Computed values

With GW (G₀W₀@PBE), we obtain for 4H-SiC [P6_3mc] a theoretical energy gap of 3.12 eV. Measurements on it find a band gap of 3.26 eV (4H, 300 K).

Calculations on CuSe [P4/nmm] (+1.6% biaxial strain in the (001) plane) with PBE+SOC yield a theoretical energy gap of 0.00 eV.

Calculations on Al2B2N3As [Pmm2] (at 4 GPa) with rev-vdW-DF2 yield a theoretical energy gap of 0.64 eV.

With DFT-LDA, we obtain for NiO [Fm-3m] (-1.5% biaxial strain parallel to (001)) (remark: not the ground state) a theoretical energy gap of 0.00 eV. Measurements on unstrained NiO (Fm-3m) find a band gap of 3.6 eV.

Calculations on ScInO3 [P3m1] with mBJ yield a theoretical energy gap of 4.07 eV.

Calculations on GaIn2P3 [I-4m2] with r2SCAN0 yield a theoretical energy gap of 2.31 eV.

With rev-vdW-DF2, we obtain for GaB5N3Sb3 [P3m1] (at 4.5 GPa) a theoretical energy gap of 0.00 eV.

With GW (G₀W₀@PBEsol), we obtain for AlGa2N3 [P3m1] (ordered, space group P3m1, 33% unlike pairs) a theoretical energy gap of 3.78 eV. Measurements on AlGa2N3 (alloy, P63mc) find a band gap of 4.09 eV (film, photoluminescence peak).

With HSE06 hybrid DFT, we obtain for BN [Fm-3m] a theoretical energy gap of 2.29 eV. Experimentally, BN (hexagonal, P63/mmc) has a band gap of 5.9 eV (direct).

With DFT (PBEsol), we obtain for Ge4SSeTe2 [Pm] (-0.8% biaxial strain parallel to (001)) a theoretical energy gap of 0.24 eV.

With PBE+D3(BJ), we obtain for ordered WSe1.25S0.75 [Cm] (-1.2% biaxial strain parallel to (100)) a theoretical energy gap of 0.88 eV.

Calculations on Ni6ZrGe3Si3 [P-6m2] with PW91 yield a theoretical energy gap of 0.00 eV.

Calculations on CoIr2Ru3 [P-3m1] (ε_[0001] = -1.5%, uniaxial) with DFT (PBEsol) yield a theoretical energy gap of 0.00 eV.

Calculations on NbTaO5 [P1] with r2SCAN+D3(BJ)-ATM yield a theoretical energy gap of 3.16 eV.

Calculations on α-BeI2 [Ibam] with DFT-LDA yield a theoretical energy gap of 3.82 eV.

Calculations on ZnSiN2 [P3m1] with PBE+D3(BJ) yield a theoretical energy gap of 0.73 eV.

With DFT-LDA, we obtain for Ge5Si6C5 [Cm] (pressurized to 8 GPa) a theoretical energy gap of 0.00 eV.

With PW91, we obtain for an ultrathin sheet of ordered W0.5Mo0.5Te2 a theoretical energy gap of 1.01 eV.

With DFT (PBE), we obtain for PbF2 [P212121] (on the lattice of SnF2) a theoretical energy gap of 4.18 eV. When unstrained PbF2 (CaF2 type, Fm-3m) is measured, the band gap is 5.0 eV (approximate).

With HSE06@PBE, we obtain for K3ZnH5 [I4/mcm] (-0.75% biaxial strain in the (001) plane) a theoretical energy gap of 4.80 eV.

With HSE06 hybrid DFT, we obtain for beta-SiBr4 (ε_[001] = -0.75%, uniaxial) a theoretical energy gap of 5.30 eV.

With HSE06 hybrid DFT, we obtain for GeSi5 [I-4m2] (pressurized to 1 GPa) a theoretical energy gap of 1.11 eV.

With HSE06@PBE, we obtain for ordered In1.5Al0.5O3 [R32] a theoretical energy gap of 3.33 eV.

With DFT (PBEsol), we obtain for ordered Ta0.5Nb0.5O2 [Pmmm] (+2.4% strain along [010], no Poisson relaxation) a theoretical energy gap of 0.00 eV.